Calculated properties

orthorhombic Ag₅Pt (#65) by SevenNet-0 (machine-learned potential) => shear modulus (VRH average) 22.10 GPa, VRH Young's modulus 62.06 GPa, ν_VRH 0.404, longitudinal sound speed in the polycrystalline material 3.434 km/s, polycrystalline shear wave velocity 1.379 km/s, θD from elastic constants 179.2 K
monoclinic ScInN₂ (#8) by HSE06 hybrid DFT => mean atomic volume 14.8 Å^3/atom
monoclinic Al₅NPAs₃ (#8) by mBEEF => mean atomic volume 19.1 Å^3/atom
B3 aluminum phosphide, +3% biaxial strain in the (111) plane by GFN1-xTB (tight binding) => mean atomic volume 22.5 Å^3/atom
B2 cobalt aluminide, +3% biaxial strain in the (111) plane, other dimensions held by MACE-MPA-0 (machine-learned potential) => lowest optical phonon frequency at Γ (imaginary shown as negative) 235.2 cm⁻¹
rhombohedral Zr₃V₃N₄ (#155) by GGA-PBEsol => room-temperature resistivity 98.1 μΩ cm
TaNi2P2 (P-3m1) by r²SCAN+rVV10 => c-axis resistivity–mean free path product 8.498 10⁻¹⁶ Ω m²
NaCuHgSnSSe3 (P1) by HISS+SOC => mean atomic volume 26.2 Å^3/atom
trigonal CsRb₃K₂As₂ (#156), -1% uniaxial strain along [0001] by HSE06 hybrid DFT => calculated VBM–CBM gap 0.54 eV
full-Heusler MnRh2Sb (Fm-3m) by r2SCAN meta-GGA => ρ 10.25 g/cm^3, average nearest-neighbor distance 2.720 Å, lattice constant a 6.281 Å, ⟨d⟩ from the Rh site to its 8 NNs 2.720 Å
tetragonal RuPd₂NiGe₂ (#115), +0.5% uniaxial strain along [001] by r2SCAN meta-GGA (remark: without LO-TO splitting) => maximum zone-center phonon frequency (no LO-TO splitting) 280 cm⁻¹
chalcopyrite copper indium diselenide, at 1 GPa by r2SCAN meta-GGA => mean atomic volume 24.2 Å^3/atom; vs experiment: CuInSe2 (I-42d) at ambient pressure: volume 24.30 Å³/atom (293 K, diffraction)
trigonal MgZn₂Se₂Te (#156) by HSE06 hybrid DFT => calculated smallest valence-to-conduction band gap at the same k-point 1.449 eV
monoclinic Ba₂SiGeO₆ (#4) by r2SCAN meta-GGA => electron effective mass 0.44 mₑ
hexagonal TiWInC (#186) by WC => D(E) averaged from about 0.2 eV below to about 0.2 eV above EF 0.404 states/eV per atom
MgNiO2 (Pmmm), -4.5% uniaxial strain along [001], other dimensions held by DD-RSH-CAM => calculated VBM–CBM gap 5.68 eV
LaAuSi (P63mc) by GGA-PBEsol => elastic stiffness constant C33 97.85 GPa, elastic stiffness constant C44 44.96 GPa, ħω_p (directional average) 2.350 eV, in-plane Drude plasma frequency 2.716 eV, c-axis Drude plasma frequency 1.347 eV, direction-averaged ρλ 37.29 10⁻¹⁶ Ω m²
tetragonal ScAgTe₂ (#113) by DD-r²SCANH => calculated smallest valence-to-conduction band gap at the same k-point 1.000 eV
cubic MgSn₃ (#221) by PET-OMAD-S (machine-learned potential) => mean atomic volume 24.8 Å^3/atom
epsilon-indium(III) sulfide, +1% biaxial strain in the (10-10) plane, other dimensions held by r2SCAN meta-GGA => lowest optical phonon frequency at Γ (imaginary shown as negative) 63.54 cm⁻¹
tetragonal Sn₄S₅ (#87), -1.2% biaxial strain in the (110) plane by GGA-PBEsol => D(E) averaged from about 0.2 eV below to about 0.2 eV above EF 0.407 states/eV per atom, total energy per atom referenced to zero strain 2.147 meV per atom, ⟨σ∥⟩ (tension positive) -1.239 GPa
K2NiF4-type Rb₂MgF₄ (#139), +3% uniaxial strain along [100] by r2SCAN meta-GGA => total energy per atom referenced to zero strain 3.126 meV per atom, uniaxial stress (+ tensile, − compressive) 2.003 GPa
monoclinic MgBe₂SeS₂ (#9), -1.2% uniaxial strain along [001] by GGA-PBEsol => calculated smallest valence-to-conduction band gap at the same k-point 2.821 eV
MgAlIn2 (I-4m2), -1.5% biaxial strain in the (001) plane by GGA-PBEsol (remark: without LO-TO splitting) => maximum zone-center phonon frequency (no LO-TO splitting) 203 cm⁻¹